Relaxed structures from a DFT study of interstitial Cr in InSb (F-43m)

They can include metastable forms and reference structures, such as a clean host or a free molecule. Learned potentials proposed many of the starting structures, and made any amorphous part.

A periodic cell (1 Cr, 27 In and 27 Sb atoms, charge +4, net moment 4 μB), relaxed in DD-RSH-CAM:
55
Lattice="9.7811 0 -9.7811 0 9.7811 -9.7811 9.7811 9.7811 0" pbc="T T T"
Sb 11.446 11.426 -17.907
Sb 14.68 14.65 -17.936
Sb 17.919 17.903 -17.922
In 9.777 6.542 -16.286
In 13.024 9.777 -16.278
In 16.291 13.055 -16.293
Sb 11.401 8.132 -14.66
Sb 14.677 11.381 -14.68
Sb 17.934 14.65 -14.685
Sb 11.408 14.667 -14.654
Sb 14.707 17.944 -14.711
Sb 8.156 11.427 -14.616
In 9.784 3.288 -13.038
In 6.607 6.532 -13.028
In 13.028 6.534 -13.035
In 9.783 9.778 -13.036
In 16.277 9.775 -13.027
In 13.032 12.963 -13.035
Cr 13.056 16.428 -13.003
Sb 11.404 4.882 -11.412
Sb 14.654 8.13 -11.407
Sb 8.149 8.167 -11.379
Sb 4.891 11.408 -11.389
Sb 11.386 11.383 -11.387
Sb 17.907 11.416 -11.443
Sb 8.127 14.65 -11.379
Sb 14.658 14.653 -11.406
Sb 11.349 17.943 -11.358
In 13.036 3.293 -9.791
In 9.79 6.535 -9.796
In 16.282 6.543 -9.78
In 6.519 9.816 -9.76
In 13.035 9.777 -9.785
In 9.774 13.055 -9.774
In 9.691 0.115 -9.68
In 6.571 3.241 -9.704
In 3.254 6.535 -9.673
Sb 11.377 8.161 -8.154
Sb 8.144 4.94 -8.138
Sb 4.903 8.165 -8.129
Sb 8.143 11.418 -8.14
Sb 14.616 11.414 -8.149
Sb 11.379 14.65 -8.128
In 6.6 0.114 -6.585
In 9.728 3.257 -6.555
In 13.034 6.54 -6.602
In 3.242 3.289 -6.494
In 6.488 6.533 -6.489
In 9.762 9.809 -6.519
Sb 4.87 4.881 -4.873
Sb 8.128 8.161 -4.902
Sb 11.384 11.408 -4.895
In 3.247 0.075 -3.251
In 6.492 3.291 -3.242
In 9.679 6.537 -3.249

A periodic cell (1 Cr, 27 In and 27 Sb atoms, charge -1, net moment 5 μB), relaxed in DD-RSH-CAM:
55
Lattice="9.7811 0 -9.7811 0 9.7811 -9.7811 9.7811 9.7811 0" pbc="T T T"
Sb 11.433 11.434 -17.929
Sb 14.69 14.671 -17.944
Sb 17.943 17.937 -17.922
Sb 11.413 8.153 -14.67
Sb 14.677 11.408 -14.688
Sb 11.4 14.676 -14.683
Sb 17.941 14.65 -14.691
Sb 14.727 17.962 -14.721
Sb 8.156 11.432 -14.648
In 13.041 13.008 -13.05
In 16.319 16.277 -13.06
In 13.044 6.53 -13.039
In 9.774 9.775 -13.047
In 16.291 9.793 -13.042
Cr 13.088 16.342 -12.988
In 13.03 19.518 -13.048
Sb 11.423 4.896 -11.41
Sb 8.149 8.142 -11.419
Sb 14.68 8.164 -11.406
Sb 4.882 11.383 -11.42
Sb 11.405 11.41 -11.408
Sb 17.938 11.429 -11.423
Sb 14.728 14.616 -11.364
Sb 8.138 14.668 -11.395
Sb 11.358 17.96 -11.353
In 9.795 6.534 -9.793
In 16.305 6.534 -9.78
In 6.506 9.753 -9.791
In 13.047 9.793 -9.791
In 9.758 13.018 -9.79
In 13.02 16.264 -9.775
In 9.724 0.052 -9.731
In 6.587 3.224 -9.716
Sb 4.873 8.136 -8.161
Sb 11.421 8.174 -8.155
Sb 8.142 11.388 -8.16
Sb 8.172 4.945 -8.129
Sb 14.664 11.43 -8.143
Sb 11.392 14.643 -8.147
In 6.572 0.05 -6.573
In 13.044 6.519 -6.564
In 9.759 3.241 -6.541
In 3.252 3.257 -6.506
In 0.003 6.519 -6.523
In 6.502 6.534 -6.512
In 3.25 9.773 -6.533
In 9.772 9.775 -6.528
In 6.517 13.024 -6.544
Sb 4.889 4.894 -4.881
Sb 8.143 8.17 -4.885
Sb 11.415 11.391 -4.885
In 0.014 3.261 -3.266
In 6.503 3.255 -3.251
In 9.735 6.519 -3.259
In 3.273 3.256 -0.016

A periodic cell (1 Cr, 27 In and 27 Sb atoms, charge +3, net moment 5 μB), relaxed in DD-RSH-CAM:
55
Lattice="9.7811 0 -9.7811 0 9.7811 -9.7811 9.7811 9.7811 0" pbc="T T T"
Sb 11.442 11.429 -17.896
Sb 14.677 14.656 -17.93
Sb 17.919 17.909 -17.919
In 9.778 6.534 -16.284
In 13.032 9.769 -16.282
In 16.291 13.048 -16.294
Sb 11.403 8.134 -14.659
Sb 14.679 11.381 -14.678
Sb 11.411 14.649 -14.654
Sb 17.926 14.652 -14.677
Sb 14.703 17.974 -14.708
Sb 8.162 11.428 -14.62
In 6.56 6.539 -13.05
In 9.779 3.284 -13.034
In 13.03 6.528 -13.032
In 9.777 9.768 -13.033
In 16.285 9.769 -13.03
In 13.032 12.96 -13.032
Cr 13.046 16.434 -13.003
Sb 11.403 4.884 -11.408
Sb 8.139 8.148 -11.39
Sb 14.657 8.134 -11.407
Sb 4.898 11.414 -11.383
Sb 11.384 11.379 -11.388
Sb 17.899 11.424 -11.437
Sb 14.66 14.635 -11.402
Sb 8.137 14.657 -11.388
Sb 11.351 17.979 -11.353
In 13.035 3.289 -9.783
In 9.785 6.533 -9.787
In 16.285 6.536 -9.781
In 6.521 9.797 -9.761
In 13.032 9.768 -9.781
In 9.772 13.047 -9.773
In 9.698 0.13 -9.689
In 6.549 3.261 -9.726
In 3.231 6.542 -9.72
Sb 14.619 11.422 -8.161
Sb 8.144 4.926 -8.137
Sb 11.389 8.148 -8.145
Sb 4.892 8.151 -8.14
Sb 8.142 11.413 -8.142
Sb 11.385 14.653 -8.137
In 6.582 0.128 -6.578
In 13.05 6.541 -6.564
In 3.244 3.287 -6.498
In 9.741 3.268 -6.538
In 6.496 6.535 -6.495
In 9.762 9.794 -6.522
Sb 4.875 4.886 -4.877
Sb 8.14 8.149 -4.893
Sb 11.381 11.411 -4.899
In 3.249 0.091 -3.248
In 6.499 3.29 -3.244
In 9.724 6.542 -3.233

A periodic cell (27 In and 27 Sb atoms), relaxed in HSE06:
54
Lattice="9.7811 0 -9.7811 0 9.7811 -9.7811 9.7811 9.7811 0" pbc="T T T"
Sb 11.412 11.408 -17.928
Sb 14.679 14.672 -17.945
Sb 17.924 17.942 -17.938
In 16.304 13.05 -16.305
In 13.056 16.307 -16.309
In 19.552 16.31 -16.308
Sb 11.408 8.142 -14.672
Sb 8.152 11.408 -14.669
Sb 14.664 11.426 -14.679
Sb 11.4 14.691 -14.681
Sb 17.935 14.672 -14.675
Sb 14.681 17.942 -14.675
In 13.024 13.064 -13.057
In 6.53 6.525 -13.048
In 3.264 9.771 -13.035
In 9.783 9.777 -13.037
In 16.292 9.809 -13.037
In 6.521 13.021 -13.025
Sb 11.427 4.871 -11.407
Sb 8.167 8.135 -11.402
Sb 14.657 8.165 -11.423
Sb 4.906 11.383 -11.394
Sb 11.401 11.426 -11.417
Sb 17.925 11.436 -11.413
Sb 8.133 14.672 -11.404
Sb 14.651 14.696 -11.428
Sb 11.404 17.943 -11.401
In 9.768 0.018 -9.785
In 6.509 3.297 -9.79
In 3.248 6.526 -9.769
In 9.811 6.51 -9.772
In 16.29 6.545 -9.791
In 6.533 9.751 -9.764
In 13.043 9.81 -9.79
In 3.277 13.02 -9.776
In 9.773 13.049 -9.779
Sb 8.144 11.413 -8.155
Sb 14.667 11.436 -8.156
Sb 8.155 4.9 -8.143
Sb 4.895 8.135 -8.133
Sb 11.421 8.168 -8.15
Sb 11.402 14.672 -8.147
In 6.514 0.017 -6.532
In 9.78 3.26 -6.52
In 6.525 6.51 -6.489
In 3.262 9.777 -6.515
In 9.781 9.787 -6.52
In 13.031 13.043 -6.515
Sb 4.889 4.872 -4.875
Sb 8.148 8.17 -4.882
Sb 11.417 11.407 -4.883
In 0.006 3.261 -3.266
In 3.258 6.512 -3.26
In 9.769 6.527 -3.245
